magnesium cadmium mercury telluride MgCd2HgTe4 (P3m1), (11-20) slab, 9.2 Å film; HSE; calculated lowest direct bandgap: 2.229 eV
barium copper hafnium selenide BaCu2HfSe4 (I222), (001) slab, 4.2 Å film; r²SCAN; calculated lowest direct bandgap: 2.424 eV
WSTe (Pmma), free-standing 2D crystal, 3 layers; HSE06+D3; calculated lowest direct bandgap: 1.616 eV
tin zirconium oxide SnZrO3 (R-3), free-standing 2D crystal, 1 layer; GW (G0W0 from r2SCAN); calculated lowest direct bandgap: 5.966 eV
sodium gold selenide NaAuSe2 (P2_1/c), (010) slab, 4.2 Å film; HISS; calculated lowest direct bandgap: 2.538 eV
tin zinc selenide SnZnSe2 (P6_3mc), free-standing 2D crystal, 1 layer; r2SCAN+D3(BJ); calculated lowest direct bandgap: 1.695 eV
Rb5H3Cl2 (C2/m); GGA-PBEsol; calculated lowest direct bandgap: 3.242 eV
Pb3SnSe4 (C2/m); HISS+SOC (remark: doubtful: the gap is so narrow that the bands may be crossed or inverted); calculated lowest direct bandgap: 0.128 eV
lead cadmium tin telluride PbCdSnTe3 (Imm2), (010) slab, 12.6 Å film; sX-LDA; calculated lowest direct bandgap: 0.223 eV
CdHgTe2 (P21/c), sheet, 3 layers; LDA; calculated lowest direct bandgap: 0.871 eV
rubidium magnesium zinc selenide Rb2MgZn2Se4 (C2/m), (010) slab, 8.0 Å film; GGA-PBEsol; calculated lowest direct bandgap: 1.373 eV
AlAuClBr3 (P1), free-standing 2D crystal, 2 layers; r2SCAN+D3(BJ); calculated lowest direct bandgap: 3.328 eV
Mg2STe (11-20) surface (R3m), 10.6 Å film; HISS+SOC; calculated lowest direct bandgap: 3.257 eV
PtTl2Cl5Br (100) surface (I4mm), 13.8 Å film; HISS; calculated lowest direct bandgap: 3.437 eV
LaLuO3 (lanthanum lutetium oxide) (P3m1), (11-20) slab, 5.6 Å film; HSE06@PBE; calculated lowest direct bandgap: 4.422 eV [measured: LaLuO3 (Pnma): optical gap 5.6 eV (at an unstated temperature, on a single crystal)]
Sr2Ba2P2O (I4/mmm); sX-LDA; calculated lowest direct bandgap: 0.867 eV; directionally averaged hole effective mass (harmonic mean): 0.317 mₑ
CuIn2PSe2 (I-4m2), (100) surface, 10.3 Å film; r²SCAN (remark: doubtful: the gap is so narrow that the bands may be crossed or inverted); calculated lowest direct bandgap: 0.124 eV
K4MgCdSn2 (P-6m2), (11-20) surface, 7.8 Å film; r²SCAN (remark: doubtful: the gap is so narrow that the bands may be crossed or inverted); calculated lowest direct bandgap: 0.073 eV
Sn4SSe7 (Cm), free-standing 2D crystal, 1 layer; HSE06+D3(BJ); calculated lowest direct bandgap: 1.608 eV; directionally averaged hole effective mass (harmonic mean): 0.344 mₑ
Ba2SeTe (11-20) surface (R-3m), 14.3 Å film; HSE; calculated lowest direct bandgap: 2.399 eV
CaGeO3 (calcium metagermanate) (R-3), (11-20) slab, 5.2 Å film; vdW-DF3-opt2; calculated lowest direct bandgap: 3.003 eV
CdPbBr2I2 (C2/m), free-standing 2D crystal, 2 layers; HSE06+D3(BJ); calculated lowest direct bandgap: 3.735 eV
InSb2Se (010) surface (P-1), 14.0 Å film; GGA-PBEsol; calculated lowest direct bandgap: 0.793 eV
CdAt2 (R-3m), free-standing 2D crystal, 1 layer; HSE06+D3; calculated lowest direct bandgap: 2.853 eV; directionally averaged hole effective mass (harmonic mean): 0.492 mₑ